Computed values

Interstitial H in InAlSi2Te6 [I4/mcm] was studied in the study of a defect (r2SCAN+rVV10, against HSE06's band edges), where its defect's formation energy in mid-gap, under the growth that favours it equals 1.79 eV. Within DFT (r2SCAN), NaAlGeTe4 [I-4] is found to have an electronic permittivity by r2SCAN of 6.66. Within r2SCAN, of the electrons alone, at long wavelengths, Ca<sub>2</sub>DyO<sub>6</sub>Ta [Pc, no. 7] is found to have a birefringence of 0.053 and a refractive index of 1.998. Within DFT (r2SCAN), LiRhZnSi [F-43m] is found to have a formation energy of -0.49 eV per atom. Within DFT (r2SCAN), CLiN<sub>3</sub>Ti<sub>3</sub> [Pm-3m, no. 221] is found to have a magnetic moment of 0.00 μB per atom. KNaAl2Si2Te2Se6 [P1] was studied in the study of doping limits (r2SCAN+rVV10, against HSE06's band edges), where its p-type doping limit above the valence-band top equals 1.26 eV, its n-type doping limit below the conduction-band bottom equals 0.85 eV and its lower doping limit equals 0.85 eV. Within DFT-PBEsol, TcTiZr [P3m1, no. 156] is found to have a bulk modulus of 156 GPa. The (010) face of Au<sub>2</sub>BaCsPt [Cmcm, no. 63] was studied in DFT (r2SCAN), where its surface energy equals 0.07 J/m². The (001) face of F<sub>35</sub>Li<sub>6</sub>Nb<sub>5</sub>OW [P1, no. 1] was studied in band alignment in G0W0 (on r2SCAN's bands), where its ionisation energy by G0W0 equals 12.25 eV and its electron affinity by G0W0 at the most stable face equals 4.08 eV. Within DFT (r2SCAN), the (103) face of Si<sub>2</sub>Ti [I4/mmm, no. 139] is found to have a surface energy of 1.38 J/m². Within DFT (r2SCAN), Cs<sub>2</sub>Ge<sub>5</sub>La<sub>4</sub>Se<sub>7</sub>Y<sub>2</sub> [P1, no. 1] is found to have a computed band gap of 0.00 eV. Within DFT (r2SCAN), Al<sub>16</sub>La<sub>3</sub>Nb<sub>8</sub>Th [P4/mmm, no. 123] is found to have a formation energy of -0.41 eV per atom. Within DFT (r2SCAN), orthorhombic SmScS3 [Pnma] is found to have a volume of 21.9 Å³ per atom. The (001) face of GaMo<sub>2</sub>Si<sub>5</sub>W [C2, no. 5] (slab: large) was studied in DFT (r2SCAN), where its adsorption energy of H by r2SCAN equals -0.61 eV. The (001) face of Ag<sub>5</sub>Mg<sub>2</sub>Pt<sub>13</sub> [C2/m, no. 12] (slab: large) was studied in DFT (r2SCAN), where its adsorption energy of H2O by r2SCAN equals -0.34 eV and its adsorption energy of NH3 by r2SCAN equals -0.95 eV. Within DFT (r2SCAN), B<sub>6</sub>In<sub>2</sub>O<sub>12</sub>Sn [R-3, no. 148] is found to have a density of 3.93 g/cm³ and a cohesive energy of 5.98 eV/atom. Li<sub>6</sub>O<sub>48</sub>Sb<sub>17</sub>Ta [P1, no. 1] was studied in hybrid DFT (HSE06), where its formation energy equals -1.57 eV per atom. KN<sub>4</sub>SrTaTi [P4/nmm, no. 129] was studied in DFT (r2SCAN), where its volume equals 15.8 Å³ per atom. Within r2SCAN+U, CrNbO<sub>4</sub> [I4<sub>1</sub>md, no. 109] is found to have a shear modulus of 107 GPa and a Young's modulus of 277 GPa. Experiment gives CrNbO4 (alloy, P42/mnm) a shear modulus of 100 GPa and a Young's modulus of 253 GPa. KO<sub>5</sub>Sc<sub>3</sub> [Pnma, no. 62] was studied in r2SCAN+rVV10, where its volume equals 13.6 Å³ per atom. Within HSEsol, NaCuTa2S4 [R3m] is found to have a computed band gap of 0.52 eV. CuGeSc [P-62m, no. 189] was studied in DFT (r2SCAN), where its computed band gap equals 0.00 eV. Within DFT (r2SCAN), Pd<sub>16</sub>Ta<sub>3</sub>Ti<sub>9</sub> [P4/mmm, no. 123] is found to have a density of 10.13 g/cm³, a cohesive energy of 5.25 eV/atom and a states at Fermi level of 0.717 per eV per atom. SnGe2O6 [P42/mnm] was studied in hybrid DFT (HSE06), where its computed band gap equals 3.16 eV. BaC<sub>4</sub>Hf<sub>8</sub>O<sub>8</sub> [P-3m1, no. 164] was studied in DFT (r2SCAN), where its volume equals 15.6 Å³ per atom. Ba<sub>2</sub>Ca<sub>3</sub>N<sub>6</sub>Si<sub>2</sub> [C2/c, no. 15] was studied in DFT (r2SCAN), where its energy above competing phases equals -4 meV/atom. The (130) face of HfN<sub>3</sub>Ti<sub>2</sub> [Immm, no. 71] (slab: large) was studied in DFT (r2SCAN), where its adsorption energy of OH by r2SCAN equals -1.88 eV. CaGe<sub>5</sub>Th<sub>4</sub> [I4/m, no. 87] was studied in DFT (r2SCAN), where its density equals 7.80 g/cm³, its energy above competing phases equals 128 meV/atom, its cohesive energy equals 5.27 eV/atom and its states at Fermi level equals 0.92 per eV per atom. CFe<sub>12</sub>N<sub>2</sub> [P312, no. 149] was studied in DFT (r2SCAN), where its largest atomic moment equals 2.78 μB, its magnetisation equals 2.30 T, its size of the spin polarisation at Fermi level equals 56 % and its lead of parallel spins over the best other order equals 47 meV per magnetic atom. HfCd [P-3m1] was studied in DFT (r2SCAN), where its bulk modulus equals 84 GPa. BeN<sub>2</sub>Si [Pmc2<sub>1</sub>, no. 26] was studied in hybrid DFT (HSE06), where its formation energy equals -1.31 eV per atom. Within hybrid DFT (HSE06), Dy<sub>4</sub>LiNa<sub>3</sub>O<sub>32</sub>Pd<sub>24</sub> [Imm2, no. 44] (remark: 4f levels left out) is found to have a computed band gap of 0.46 eV.